According to r²SCAN, Sr3Ir2NiO9 in P6_3/mmc, no. 194 has a maximum local spin moment of 1.730 μB. At the GGA-PBE level, Ni3Cd2Si3P6 in I-43m, no. 217 shows a maximum local spin moment of 0.000 μB. At the HSEsol level, TiCr3N4 in Pm-3m (remark: not the ground state) shows a maximum local spin moment of 2.710 μB. At the r²SCAN level, Rb2KNiF6 in P-1, no. 2 shows a maximum local spin moment of 2.210 μB. According to LAK, CuCrS2 in R3m, no. 160 (+1% equibiaxial strain in (0001)) has a maximum local spin moment of 3.052 μB. Experimentally, unstrained CuCrS2 (R3m) has an ordered moment of 2.37 μB (for Cr, by neutron diffraction). At the PBE+U level, V2OF5 in P3_2, no. 145 shows a maximum local spin moment of 1.850 μB. According to r²SCAN, MnCoVO4 in C2/m, no. 12 has a maximum local spin moment of 4.540 μB. According to r2SCAN+rVV10, MnBr2 in C2/m, no. 12 (pressure: 1 GPa) has a maximum local spin moment of 4.486 μB. In experiments on MnBr2 (CdI2 type, P-3m1) at ambient pressure, the ordered moment is 5 μB (for Mn). At the r²SCAN level, Sr2LaMn3O7 in Pmmm, no. 47 shows a maximum local spin moment of 4.120 μB. According to PBE+U, V7SnO12 in P1, no. 1 has a maximum local spin moment of 1.910 μB. At the GGA-PBE level, IrNiC in Fdd2, no. 43 shows a maximum local spin moment of 0.000 μB. According to PBE+U, LiTiV2O6 in Cm, no. 8 (-1.6% equibiaxial strain in (100)) has a maximum local spin moment of 1.503 μB.